Experiment gives BaSe (Fm-3m) at ambient pressure a band gap of 3.58 eV. Calculations on rock-salt BaSe [Fm-3m] (at 0.5 GPa) with PBE yield a theoretical band gap of 2.0 eV.

Measurements on unstrained Ag (Fm-3m) find a band gap of 0 eV (a metal, no gap). With WC, we obtain for Ag (silver) [C2/m] ((001) in-plane biaxial strain of +1.2%) a theoretical band gap of 0.0 eV.

Calculations on HfTi2S5Se [P3m1] (on the lattice of HfZr2S5Se) with PBE (remark: doubtful: the gap is so narrow that the bands may be crossed or inverted) yield a theoretical band gap of 0.1 eV.

With RPBE, we obtain for Nb2Mo2Ge3Si5 [Amm2] a theoretical band gap of 0.0 eV.

Calculations on ordered ZrSnS3.5Se0.5 [P3m1] (P = 1 GPa) with HSE06@PBE yield a theoretical band gap of 1.2 eV.

Calculations on TiSn3S8 [R-3m] (on the lattice of ZrSn3S8) with PBE yield a theoretical band gap of 0.4 eV.

Experimentally, ZnO (adamantine, P63mc) has a band gap of 3.3 eV (300 K). With r²SCAN+D3(BJ), we obtain for ZnO [P63/mmc] a theoretical band gap of 1.1 eV.

Calculations on a 2D sheet of ordered W0.5Mo0.5O2 with WC yield a theoretical band gap of 1.1 eV.

Calculations on Na2O (sodium oxide) [Pn-3m] (fixed Ag2O cell) with PBEsol0 yield a theoretical band gap of 2.7 eV.

In the lab, GaAlO3 (alloy, R-3c) shows a band gap of 6.45 eV (film, XPS energy-loss onset). With PBE, we obtain for GaAlO3 [R-3] a theoretical band gap of 3.7 eV.

Calculations on Zn2CdS2Se [P3m1] ((0001) in-plane biaxial strain of +2.4%) with PBE+D3(BJ) yield a theoretical band gap of 1.0 eV.

As measured, WSSe (P3m1) has an optical gap of 1.89 eV (film, 1 layer, 4 K, reflectance contrast and photoluminescence). Calculations on WSSe [P-6m2] with GW (G0W0@PBE) yield a theoretical band gap of 1.0 eV.